Computed values

## Fe4Co3Ir (P4/mmm)
r²SCAN results
volume dependence of the magnetic moment, ∂ln m/∂ln V: 0.35
inverse volume compressibility: 211 GPa

## Mn2PtGa (P4/mmm)
r²SCAN results
volume dependence of the magnetic moment, ∂ln m/∂ln V: 0.58
inverse volume compressibility: 135 GPa

## Hf3MnFe2 (P4/mmm)
r²SCAN results
volume dependence of the magnetic moment, ∂ln m/∂ln V: 2.39
inverse volume compressibility: 120 GPa

## MnNi9Si2 (P4/mmm)
r²SCAN results
volume dependence of the magnetic moment, ∂ln m/∂ln V: 0.97
inverse volume compressibility: 217 GPa

## Sr4Zn3Al (Pmm2)
r²SCAN results
volume dependence of the magnetic moment, ∂ln m/∂ln V: -1.43
inverse volume compressibility: 27.4 GPa

## Gd2Au2Sn (P4/mbm)
r²SCAN results
volume dependence of the magnetic moment, ∂ln m/∂ln V: 0.03
inverse volume compressibility: 86.7 GPa

## YbMn2Sb2 (P-3m1)
r2SCAN+rVV10 results
volume dependence of the magnetic moment, ∂ln m/∂ln V: 0.26
inverse volume compressibility: 51.0 GPa
experiment: bulk modulus 42.17 GPa (single crystal, single-crystal XRD in a diamond anvil cell)

## La4Y5Sc2 (C2/m)
r²SCAN results
volume dependence of the magnetic moment, ∂ln m/∂ln V: 2.94
inverse volume compressibility: 33.5 GPa

## MgFeRh2 (P4/mmm)
r²SCAN results
volume dependence of the magnetic moment, ∂ln m/∂ln V: 0.29
inverse volume compressibility: 160 GPa

## TiNiRh4Zn2 (P4/mmm)
r²SCAN results
volume dependence of the magnetic moment, ∂ln m/∂ln V: 0.98
inverse volume compressibility: 212 GPa

## Pt2NiGa (I4/mmm)
r²SCAN results
volume dependence of the magnetic moment, ∂ln m/∂ln V: 2.08
inverse volume compressibility: 214 GPa

## CoPt4 (I4/m)
r²SCAN results
volume dependence of the magnetic moment, ∂ln m/∂ln V: 0.46
inverse volume compressibility: 241 GPa